crystal, symmetry, system, functional, remark, atomic volume [Å3/atom], experiment
YGe3, Cmcm, -, r²SCAN, -, 21, -
Mn₈Co₁₀NiPd, I4/mmm, under 2.5 GPa, MACE-MPA-0 (machine-learned potential), -, 12, -
BaSrHgGe, F-43m, -, SevenNet-l3i5 (machine-learned potential), -, 33, -
CsBrF₆, R-3m, uniaxially strained by +1.5% along [0001], HSE06, -, 20, unstrained CsBrF6 (R-3): volume 17.48 Å³/atom (diffraction)
TiWCo5CuAl4, Pmmm, -, MACE-MPA-0 (machine-learned potential), -, 12, -
B₂Al₂NP₃, P3m1, uniaxially strained by +0.5% along [11-20], PBEsol, -, 13, -
Na₂MnTeO₆, R3, magnetic ordering: ferromagnetic, PBEsol, -, 12, -
Cu6Pb, R-3m, -, r2SCAN-L, -, 14, -
CuAsSe₄, C2/c, -, PBEsol, -, 24, -
ZnAl2B6, P6/mmm, P6/mmm order with 42% unlike pairs, SevenNet-0 (machine-learned potential), -, 9, -
PdNi₂InSb, P3m1, +2% isotropic strain within the (0001) plane, PBEsol, -, 17, -
FePt₂Ni, Pmmm, -, MS-B86bl, -, 13, -
Rh₅Co, P4/mmm, -, MACE-MPA-0 (machine-learned potential), -, 14, -
TiSe₂, R-3m, -, HSE06+D3(BJ), -, 22, TiSe2 (P-3m1): volume 21.60 Å³/atom (diffraction)
LaFCl2, P63/mmc, -, SevenNet-l3i5+D3(BJ) (machine-learned potential), -, 24, -
CmO₂, Fm-3m, -, PBEsol, -, 13, -
Rh₂Pd₃, R-3m, under 6 GPa, PET-MAD-S 1.6 (machine-learned potential), -, 14, -
PdCuSbSeS, Cmc2₁, -, BEEF-vdW, -, 21, -
C₁₄H₂₂Cl₂Cu₂N₄O₂, P-1, under 4 GPa, rVV10, -, 8, "C14H22Cl2Cu2N4O2 (P-1) at ambient pressure: volume 9.98 Å³/atom (293 K, diffraction)"
GaBP₂, P3m1, -, SevenNet-l3i5 (machine-learned potential), -, 16, -
Hf₃TaFe₄, P4/mmm, -, SevenNet-l3i5 (machine-learned potential), -, 15, -
TiMn₂Pt, P4/mmm, parallel spin alignment, MS-PBEl, doubtful, 15, -
Y3Si2C2, I4/mmm, -, PBEsol, -, 17, -
Fe3CoPt4, C2/m, -, PBEsol, -, 13, -
C₁₆H₂₂Br₆F₂N₂Pb, P-1, -, rVV10, -, 12, -
YbFe₂Ge₂, I4/mmm, antiferromagnetic order between adjacent (110) planes, r2SCAN+rVV10, -, 17, -
Ruddlesden-Popper Ba2SnO4, I4/mmm, +2% uniaxial strain along [110], HSE06, -, 17, unstrained Ba2SnO4 (I4/mmm): volume 16.17 Å³/atom (diffraction)
Ga5P2AsSb2, I-4m2, -, PBEsol, -, 24, -
RhCoZnAl, F-43m, -, LDA, -, 12, -
TlNbO₄, P2/c, -, SevenNet-0 (machine-learned potential), -, 13, -
ZnInAsSe, R3m, +1.5% isotropic strain within the (0001) plane, PBEsol, -, 26, -
C₈H₆N₂O₂Se₄, P-1, under 1.5 GPa, rVV10, -, 12, -